Simulation summary

With HSE06@PBE, we obtain for ordered AlP0.2As0.8 [Imm2, orthorhombic] a calculated Eg^dir of 2.118 eV.
With r²SCAN, we obtain for P incorporated on the N sublattice (P_N) in Ti2CN [R-3m, rhombohedral] (x_P = 25%) a mean density of states in a window of roughly ±0.4 eV centred on EF of 0.327 states/eV per atom.
With LDA, we obtain for a neutral Te vacancy (V_Te) (next to 6 Sb) in GeSb2Se2Te2 [R3m, rhombohedral] (supercell size: 28 atoms, reference: pure elements) (remark: doubtful: it includes the strain energy of another functional's geometry) an E_form of 1.90 eV.
Calculations on sodium selenate [Fddd, orthorhombic] with HSEsol yield a calculated widest gap in the density of states around EF of 5.488 eV and a calculated energy gap between occupied and unoccupied states of 5.488 eV.
Calculations on InGaO3 [R3c] with PET-OMat-S (machine-learned potential) yield a mean atomic volume of 11.5 Å^3/atom. Experimentally, InGaO3 (P63/mmc) has a volume of 11.42 Å³/atom (diffraction).
With PBE+D3(BJ), we obtain for CdO [Fm-3m] (remark: doubtful) a longitudinal sound speed in the polycrystalline material of 5.180 km s⁻¹, a speed of sound (shear waves, polycrystal) of 2.639 km s⁻¹ and a Debye characteristic temperature from elastic data of 371.4 K. Measurements on CdO (Fm-3m) find a Debye temperature of 450 K.
With PBE+D3(BJ), we obtain for a sheet of Ga2SeS [P-3m1] (1 layer) an average nearest-neighbor distance of 2.411 Å, a thickness t measured between outermost atomic centres of 4.726 Å and an a of 3.679 Å.
With MACE-MPA-0 (machine-learned potential), we obtain for the (010) surface of HfTiN [Cmmm] (11.2 Å film) a specific surface energy of 2.34 J m⁻².
With GGA-PBE, we obtain for AlFe6AsN2(1 0 0) [I-42m, tetragonal] (10.4 Å thick film) an average nearest-neighbor distance of 1.966 Å, a distance between the top and bottom atomic planes of the slab of 9.450 Å and a closest atom–atom distance of 1.778 Å.
With LDA, we obtain for Ga3PAsSb [Imm2, orthorhombic] a mean atomic volume of 23.0 Å^3/atom.
Calculations on Al2CuRu(1 1 0) [P4/mmm, tetragonal] (8.6 Å thick film) with GGA-PBEsol yield a WF of 4.83 eV.
Calculations on a freestanding sheet of 3R-molybdenum disulfide (3 layers thick) with non-SCC DFTB+LJ (tight binding) yield a hole effective mass mh* harmonically averaged over directions of 0.610 mₑ.
Calculations on a freestanding sheet of ordered GeTe0.5Se0.5 [Pmc21, orthorhombic] (2 layers thick) with rev-vdW-DF2 (remark: doubtful: the cells may differ in a second way, such as a distortion that only some of them made, so their differences needn't come from the stated change) yield a cleavage energy of 0.44 J m⁻².
With GGA-PBEsol, we obtain for EuIn2As2 [P63/mmc] an a of 4.210 Å and a cell length c of 17.51 Å. In experiments on it, a = 4.205, c = 17.887 Å (hexagonal).
With PET-MAD-S 1.6 (machine-learned potential), we obtain for bismuth antimonide(11-20) [R3m, rhombohedral] (4.5 Å thick film) a specific surface energy of 0.27 J m⁻².
With GGA-PBEsol, we obtain for Ti2PbCaO6 [Pmm2, orthorhombic] (remark: doubtful) a hole effective mass mh* harmonically averaged over directions of 1.385 mₑ.
Calculations on SiGe2N4(0 1 0) [P21/m, monoclinic] (7.6 Å thick film) with WC yield a calculated Eg^dir of 0.877 eV.
With PET-OMat-S (machine-learned potential), we obtain for D022 titanium trialuminide(1 0 0) (9.5 Å thick film) a specific surface energy of 1.71 J m⁻².
With GGA-PBE, we obtain for the (110) surface of IrPtCoAl3 [P4mm] (4.1 Å film) a mean density of states in a window of roughly ±0.2 eV centred on EF of 1.050 states/eV per atom.
Calculations on Au incorporated on the Ni sublattice (Au_Ni) in hexagonal NiMnGe (x_Au = 25%) with r²SCAN yield a mean density of states in a window of roughly ±0.4 eV centred on EF of 0.487 states/eV per atom, a spin polarization ratio near the Fermi energy of -26.25 %, a net spin magnetic moment per cell of 15.54 μ_B and a largest single-site spin moment (m_max) of 3.982 μ_B.
Calculations on the (100) surface of SrCl2 [Pnnm] (9.9 Å film) with r²SCAN yield an electron affinity (EA) of 2.03 eV.
With GGA-PBE, we obtain for bcc iron(1 1 0) (5.9 Å thick film) (remark: doubtful: it includes the strain energy of another functional's geometry) a specific surface energy of 2.66 J m⁻². Experimentally, Fe (Im-3m) has a mean surface energy of 1.95 J/m² (in ultra high vacuum or helium).
Calculations on hcp lead with LDA yield a calculated band gap of 0.00 eV. Measurements on Pb (Fm-3m) find a band gap of 0 eV (a metal, no gap).
With PBE+D3(BJ), we obtain for a neutral Sn vacancy (V_Sn) in SnPb2I6 [P-3m1, trigonal] (supercell size: 36 atoms) a mean radial shift ⟨Δr⟩ of the defect's first neighbours (negative if inward) of -0.052 Å and a largest atomic shift in the host crystal of 0.164 Å.